Computed values

K2HfF4BrCl (Cm), at 1.5 GPa by rev-vdW-DF2 => calculated band gap E<sub>g</sub> 5.19 eV
CsPbBr3 (Cmcm), +3.6% biaxial strain in the (010) plane by DFT (r2SCAN) => atomic volume 39.3 Å3/atom; vs experiment: unstrained CsPbBr3 (Pnma): volume = 39.83 Å³/atom (diffraction)